{"compound": "tiemannite (HgSe)", "method": "PBEsol", "average volume per atom [A^3/atom]": 29.0, "expt.": "volume 28.15 Å³/atom (diffraction)"}
{"compound": "ZrTa₇C₈", "space_group": "I4/mmm", "system": "biaxial ε∥ = +2.4%, (001) plane", "method": "PBEsol", "D(E) averaged from about 0.4 eV below to about 0.4 eV above EF [states/eV per atom]": 0.306, "total energy per atom referenced to zero strain [meV atom⁻¹]": 29.98, "mean biaxial stress (tension positive) [GPa]": 17.03}
{"compound": "SnGe3Se2S2", "space_group": "Pm", "method": "PW91", "effective mass of electrons [m0]": 0.22}
{"compound": "BaPbTi₂O₆", "space_group": "P4/mmm", "method": "PBEsol", "formation energy from the elements [eV atom⁻¹]": -2.83}
{"compound": "CaCl2-type PtO₂", "system": "biaxial ε∥ = -1.2%, (001) plane", "method": "PBE", "remark": "without LO-TO splitting", "maximum zone-center phonon frequency (no LO-TO splitting) [1/cm]": 687, "expt.": "unstrained PtO2 (α, P-3m1): highest zone-centre phonon 560 cm⁻¹ (Eg, highest of Raman-active modes only, Raman scattering)"}
{"compound": "NiZnO₂", "space_group": "P-4m2", "method": "r2SCAN", "remark": "not the ground state", "D(E) averaged from about 0.4 eV below to about 0.4 eV above EF [states/eV per atom]": 0.625, "highest spin magnetic moment among all atomic sites [μ_B]": 1.379}
{"compound": "Co2Ni", "space_group": "P4/nmm", "method": "optB86b-vdW", "total magnetic moment per atom [μB per atom]": 1.28}
{"compound": "B3 AlAs", "system": "ε_[111] = -3%, uniaxial", "method": "PBE", "remark": "without LO-TO splitting", "maximum zone-center phonon frequency (no LO-TO splitting) [1/cm]": 358, "expt.": "unstrained AlAs (zinc blende, F-43m): highest zone-centre phonon 363 cm⁻¹ (Raman)"}
{"compound": "rocksalt VC", "space_group": "Fm-3m", "system": "biaxial ε∥ = +0.8%, (001) plane", "method": "PBE", "average volume per atom [A^3/atom]": 9.1, "expt.": "unstrained VC (Fm-3m): volume 9.14 Å³/atom (diffraction)"}
{"compound": "body-centered cubic W", "method": "LDA", "theoretical density [g/cm3]": 19.69, "mean nearest-neighbour (NN) spacing [Å]": 2.721, "lattice constant a [Å]": 3.142, "average distance from the W site to its 8 nearest neighbors [Å]": 2.721, "expt.": "density 19.25 g/cm³ (bcc, 293 K, X-ray diffraction), a = 3.165 Å (powder, X-ray diffraction standard value)"}
{"compound": "Ag5AuSn2", "space_group": "Amm2", "method": "PET-OMat-S (machine-learned potential)", "bulk modulus B [GPa]": 79}
{"compound": "HfTi₃O₈", "space_group": "P2/m", "system": "biaxial ε∥ = -0.5%, (001) plane", "method": "GFN1-xTB (tight binding)", "average volume per atom [A^3/atom]": 9.7}